Computed values

compound  symmetry  case  experiment  functional  remark  calculated minimum direct energy gap [eV]
ZnB12O14(OH)10  P2_1/c  on the r2SCAN+rVV10 structure  -  G₀W₀@r2SCAN, plus r2SCAN's shift by spin-orbit coupling  -  9.51
Li(H2SeO3)(HSeO3)  Pc  on the r2SCAN structure  optical gap 4.9 eV (single crystal, 293 K, optical absorption edge)  r2SCAN0  -  6.97
ZnTa2O6 (zinc tantalum oxide)  P4_2/mnm  -  ZnTa2O6 (Pbcn): band gap 4.36 eV  HSE06, corrected for spin-orbit coupling  -  4.51
Mg3Sb2 (magnesium antimonide)  P-3m1  on the r2SCAN+rVV10 structure  -  HISS  -  2.10
alpha-Li3N  -  on the r2SCAN structure  -  an optimally tuned hybrid  -  2.54
LaPdBi  F-43m  -  -  PBEsol  -  0.48
chalcopyrite ZnSnAs2  I-42d  -  band gap 0.7 eV (polycrystal, thermal gap from Arrhenius slope of high-temperature conductivity)  HSE06+D3  -  0.91
LaCuOTe  P4/nmm  on the r2SCAN structure  band gap 2.3 eV (ZrCuSiAs type, direct)  r2SCAN0  -  3.13
CaMgSi (calcium magnesium silicide)  Pnma  -  band gap 0.26 eV (photoemission)  HSE06  -  0.32
Pb2Nb2O3(SeO3)4  C2/c  on the r2SCAN structure  -  DD-r2SCANH with spin-orbit coupling  -  4.74
Ca2Ge (calcium germanide)  Pnma  -  -  HSE06  -  0.76
spinel CdCr2O4  Fd-3m  -  -  vdW-DF3-opt2  -  1.40
Ba3Ho2P4S16  Pbcn  on the r2SCAN structure  -  an optimally tuned hybrid  4f levels left out  4.27
RbTbSe2 (rubidium terbium selenide)  R-3m  on the r2SCAN+rVV10 structure  -  HSE06  4f levels left out  3.50
cubic ZnTe  -  -  band gap 2.26 eV (bulk)  LDA  -  1.27
trigonal Te  P3_121  on the r2SCAN+rVV10 structure  band gap 0.33 eV (0 K)  G₀W₀@HSE06  -  0.67